DFT results

| Crystal | Symmetry | System | expt. | Method | Remark | Result |
|---|---|---|---|---|---|---|
| Ga2SeS | P-6m2 | Si substituting for Ga (next to 1 Ga and 3 S), 1 in 16 | - | PBE+D3(BJ) | doubtful | total magnetic moment per cell 0.116 Bohr magnetons; maximum site-projected spin moment 0.009 Bohr magnetons |
| trigonal SnSi2Ge3 | No. 156 | point defect Sb_Ge (next to 3 Si and 1 Sn), 16.7% Sb substitution | - | DFT-PBEsol | - | density of states N(E) averaged over approximately E_F ± 0.4 eV 0.283 states/eV per atom |
| (11-20)-oriented rhombohedral MgSnSSe surface | No. 160 | 5.9 Å slab | - | DFT-PBE | - | electron affinity 3.17 eV |
| rock-salt TiN | - | point defect Mn_Ti, 1 out of 16 | - | SevenNet-l3i5 (machine-learned potential) | - | substitution energy E_sub 3.26 eV |
| MgSiO3 | C2/m | - | MgSiO3 (enstatite, Pbca): formation enthalpy -1547.8 kJ/mol (298 K) | DFT-PBE | - | E_f -2.75 eV/atom |
| (11-20)-oriented trigonal KMgNiO6I surface | No. 149 | 10.4 Å slab | - | DFT-HSE06 | - | maximum site-projected spin moment 0.974 Bohr magnetons |
| Ta | - | (111) film, about 10 Å thick, with Fe for the outermost Ta | - | DFT-r2SCAN | - | net magnetization 0.37 μ_B/atom |
| orthorhombic TaW3Si8 | No. 69 | point defect As_Si (next to 5 Si and 5 W), 1 out of 16 | - | DFT-PBE | - | a-axis lattice constant 6.509 angstrom; b lattice parameter 6.502 angstrom; lattice parameter c 15.92 angstrom; average nearest-neighbor distance at the 10-coordinate dopant site 2.685 angstrom; atomic volume change ΔΩ/Ω_0 0.818 % |
| SiGe2N4 | P21/m | - | - | HSE06@PBE | - | computed lowest direct band-gap energy E_dir 4.513 eV |
| monoclinic CdZnP2S6 | No. 5 | 2D sheet, 2 layers thick | - | DFT-HSE06 | - | valence band maximum below the vacuum level 6.81 eV |
| SiGe | Ama2 | (010) surface, 5.5 Å film, hydrogen-capped | - | DFT-PBEsol | - | z_max − z_min of the non-H nuclei in the slab 4.140 angstrom; minimum interatomic distance excluding H atoms 2.338 angstrom |
| (010)-oriented orthorhombic PtNiGe2 surface | No. 31 | 5.6 Å slab | - | CHGNet 0.3.0 (machine-learned potential) | - | γ_surf 0.97 J/m² |
| Ti | Im-3m | - | volume 17.68 Å³/atom (298 K, diffraction) | DFT-PBE | - | cell volume per atom 17.2 A^3/atom |
| (001)-oriented monoclinic NaSb surface | No. 14 | 16.4 Å slab | - | DFT-HSE06 | - | electron affinity 2.51 eV |
| orthorhombic Cu2WS2Se2 | No. 42 | 2D sheet, number of layers: 1 | - | rev-vdW-DF2 | - | directionally averaged hole effective mass (harmonic mean) 0.492 m_e |
| orthorhombic NaLiO8Cl2 | No. 38 | - | - | SevenNet-0 (machine-learned potential) | doubtful: the cell and its end members may not have kept one structure | alloy formation enthalpy from the Cmcm parent compounds NaO4Cl and LiO4Cl 12.90 meV atom⁻¹ |
| monoclinic Sn2Ge2S3Te | No. 6 | 2D sheet, 2 layers thick | - | rev-vdW-DF2 | doubtful | electron affinity 4.58 eV |
| Li2Mo6P3Cl3 | Pm | neutral Cl-on-Mo antisite (site 2 of 6), 28-atom cell, from the pure elements | - | DFT (LDA) | doubtful: it includes the strain energy of another functional's geometry | energy of formation 1.04 eV |
| Cu2SeTe | Pmm2 | sheet, 1 layer | - | PBE+D3(BJ) | - | energy of cleavage 0.60 J/m² |
| Pt2Co2Cu11Ni | I4/mmm | - | - | EAM (force field) | - | cell volume per atom 11.6 A^3/atom |
| rhombohedral Al2PAs | No. 160 | point defect Ge_P, biaxially strained by +1.2% in the (0001) plane ({111} in cubic notation), substituted fraction 1/7 | - | PBEsol+D3(BJ) | doubtful: the moment doesn't fit the electron count, so bands are partly filled on this k-mesh | total magnetic moment per cell 0.776 Bohr magnetons; maximum site-projected spin moment 0.209 Bohr magnetons |
| rhombohedral SrMgSe2 | No. 166 | point defect Mg_i×, 28-atom supercell under -1.5% (0001) biaxial strain ({111} of the parent cubic lattice) | - | DFT (LDA) | - | computed electronic gap between occupied and empty levels 0.000 eV |
| Sb2S3 | - | 2D sheet | - | DFT-PBEsol | - | valence band maximum below the vacuum level 6.06 eV |
| (110)-oriented B2 MgPd surface | - | 4.5 Å slab | - | DFT-PBE | - | work function Φ 3.90 eV |
| trigonal Hf3Ta2S6Se4 | No. 156 | point defect P_Se (site 4 of 4), 1 out of 12 | - | rev-vdW-DF2 | - | density of states N(E) averaged over approximately E_F ± 0.4 eV 0.334 states/eV per atom |
| (100)-oriented monoclinic MnFe6 surface | No. 12 | 8.9 Å slab | - | DFT-PBE | - | γ_surf 2.65 J/m² |
| Zn4ZrSnSiGeN8 | P1 | - | - | DFT-r2SCAN | - | mean bond length at the Zr site for 4-fold coordination 2.072 angstrom |
| Bi2SbSe3 | P-3m1 | Ge substituting for Sb, 1 in 4 | - | DFT-PBEsol | - | substitution energy E_sub 0.01 eV |
| (0001)-oriented hexagonal PaPt3 surface | No. 194 | 7.5 Å slab | - | r²SCAN+SOC | doubtful: it includes the strain energy of another functional's geometry | γ_surf 1.48 J/m² |
| (11-20)-oriented LiNbO3-type LiTaO3 surface | - | 10.3 Å slab | - | PET-OMat-S (machine-learned potential) | - | γ_surf 1.13 J/m² |
| tetragonal SiC | No. 119 | point defect B_C, +0.5% equibiaxial strain parallel to (001), B doping level 12.5% | - | DFT-PBE | doubtful | total magnetic moment per cell 0.168 Bohr magnetons; maximum site-projected spin moment 0.015 Bohr magnetons |
| Heusler LiAg2In | Fm-3m | - | - | DFT-PBE | - | density of states N(E) averaged over approximately E_F ± 0.4 eV 0.291 states/eV per atom |